compound & space group & system & observed & functional & remark & formation energy [eV/atom] \\
\hline
VCrP$_{8}$ & C2 & - & - & PBEsol & - & -0.41 \\
MgPbHfTiO$_{6}$ & F$\bar{4}$3m & - & - & PBEsol & - & -2.50 \\
CsCaBr$_{2}$I & Pmma & - & - & PBE & - & -1.96 \\
ordered Ba$_{0.5}$Sr$_{0.5}$ZrO$_{3}$ & Cmcm & - & - & MS2 & doubtful: it includes the strain energy of another functional's geometry & -3.49 \\
HfNbTa2Mo4 & P4/mmm & - & - & SevenNet-0 (machine-learned potential) & - & -0.26 \\
ordered Mg$_{0.25}$Cd$_{0.75}$Te & Cm & Cm order with 46% unlike pairs & - & LDA & doubtful: it includes the strain energy of another functional's geometry & -0.47 \\
Fe$_{4}$Co$_{5}$Ni & P4/mmm & - & - & revTPSS & doubtful: it includes the strain energy of another functional's geometry & -0.04 \\
paraelectric LiTaO$_{3}$ & - & - & LiTaO3 (rhombohedral, R3c): formation enthalpy = -1416 kJ/mol (powder, 298 K, oxide melt solution calorimetry with thermochemical cycle) & PBE & doubtful: it includes the strain energy of another functional's geometry & -2.79 \\
AgBiO3 & R-3 & - & - & MACE-MPA-0 (machine-learned potential) & - & -0.75 \\
CoPtSi$_{2}$ & P4/mmm & - & - & PBEsol & - & -0.37 \\
Ag$_{5}$NS$_{4}$Cl$_{2}$ & Amm2 & - & - & PBE & - & 0.04 \\
SbNbBi$_{2}$Br$_{2}$ & P$\bar{6}$m2 & - & - & PET-MAD-S 1.6 (machine-learned potential) & doubtful: it includes the strain energy of another functional's geometry & -0.06 \\
AlBP$_{2}$ & P3m1 & - & - & r2SCAN & doubtful: it includes the strain energy of another functional's geometry & 0.01 \\
ordered InTe$_{0.25}$Se$_{0.5}$S$_{0.25}$ & P3m1 & - & - & PBEsol+D3(BJ) & doubtful: it includes the strain energy of another functional's geometry & -0.38 \\
Sr$_{4}$Ti$_{2}$CrO$_{10}$ & I4/mmm & - & - & PBE+U & - & -3.23 \\
Cu2Ga2Se3Te & R3m & - & - & PBE+D3(BJ) & - & -0.10 \\
Sm$_{4}$Co$_{4}$Si$_{5}$As$_{2}$ & I4/mmm & - & - & PBE & - & -0.59 \\
Sn$_{2}$LaNbO$_{6}$ & Fm$\bar{3}$m & - & - & PBEsol & - & -2.01 \\
SrAu$_{2}$O$_{4}$ & I4$_{1}$/a & - & - & PBEsol & - & -1.08 \\
LiLu$_{4}$AlS$_{8}$ & F$\bar{4}$3m & - & - & MACE-MPA-0 (machine-learned potential) & - & -1.81 \\
NaInSnO$_{4}$ & Pmc2$_{1}$ & - & - & r2SCAN & - & -1.86 \\
FeVO$_{4}$ & F222 & - & FeVO4 (P-1): formation enthalpy = -277.72 kcal/mol (298 K) & PBE & - & -1.78 \\
Cs$_{4}$F$_{2}$ICl & P4/mnc & - & - & PBEsol & - & -2.18 \\
Cu$_{2}$ZnSnO$_{4}$ & P$\bar{3}$m1 & - & - & MACE-MPA-0 (machine-learned potential) & - & -1.01 \\
Ge2In2STe4 & Cm & - & - & PET-OMAD-S (machine-learned potential) & - & -0.17 \\
In4S5Se & C2 & - & - & LDA & - & -0.63 \\
double perovskite Sr$_{2}$InTaO$_{6}$ & - & - & - & PBEsol & - & -2.80 \\
CaSrGe2O6 & P4/mmm & - & - & PBE & - & -2.15 \\
La$_{2}$ScAlO$_{6}$ & P4/mmm & - & - & PBE & doubtful: it includes the strain energy of another functional's geometry & -3.28 \\
Sr$_{2}$TiCrTe$_{6}$ & P$\bar{3}$m1 & - & - & PBE & - & -0.84 \\
Na3LiZn2S4 & Imm2 & - & - & r2SCAN & - & -1.12 \\
In$_{4}$AlNAs$_{4}$ & Cm & - & - & SevenNet-l3i5 (machine-learned potential) & - & -0.16 \\